{"compound": "delafossite CuAlO2", "space_group": "R-3m", "method": "DD-r2SCANH with spin-orbit coupling", "computed energy band gap [eV]": 4.0}
{"compound": "Ga2SnS5", "space_group": "Imm2", "method": "r2SCAN+rVV10", "computed energy band gap [eV]": 1.8}
{"compound": "Na4MgHgF8", "space_group": "P-1", "method": "hybrid DFT (HSE06)", "computed energy band gap [eV]": 5.2}
{"compound": "TlBa2TaO6", "space_group": "Fm-3m", "method": "hybrid DFT (HSE06)", "computed energy band gap [eV]": 4.1}
{"compound": "Al2Ga3P5", "space_group": "Cmc21, orthorhombic", "method": "hybrid DFT (HSE06)", "computed energy band gap [eV]": 2.4}
{"compound": "matlockite-type CaBrF", "method": "DD-r2SCANH with spin-orbit coupling", "computed energy band gap [eV]": 8.0}
{"compound": "Pd3Cs2P2", "space_group": "P-3m1, trigonal", "method": "hybrid DFT (HSE06)", "computed energy band gap [eV]": 0.0}
{"compound": "Ba2O2Cl2", "space_group": "C2/m, monoclinic", "method": "vdW-DF-cx", "computed energy band gap [eV]": 3.2}
{"compound": "Sn3CoPr", "space_group": "I4mm, tetragonal", "method": "DFT (r2SCAN)", "remark": "4f levels left out", "computed energy band gap [eV]": 0.0}
{"compound": "PrCoSb2", "space_group": "P4/nmm", "method": "DFT (r2SCAN)", "remark": "4f levels left out", "computed energy band gap [eV]": 0.0}
{"compound": "Re2V2Al2O15", "space_group": "R-3m, rhombohedral", "method": "DFT (r2SCAN)", "computed energy band gap [eV]": 2.8}
{"compound": "Bi2YO4Cl", "space_group": "P4/mmm, tetragonal", "system": "start: r²SCAN", "experiment": "band gap 2.5 eV (powder, diffuse reflectance)", "method": "GW (G0W0 from r2SCAN)", "computed energy band gap [eV]": 2.9}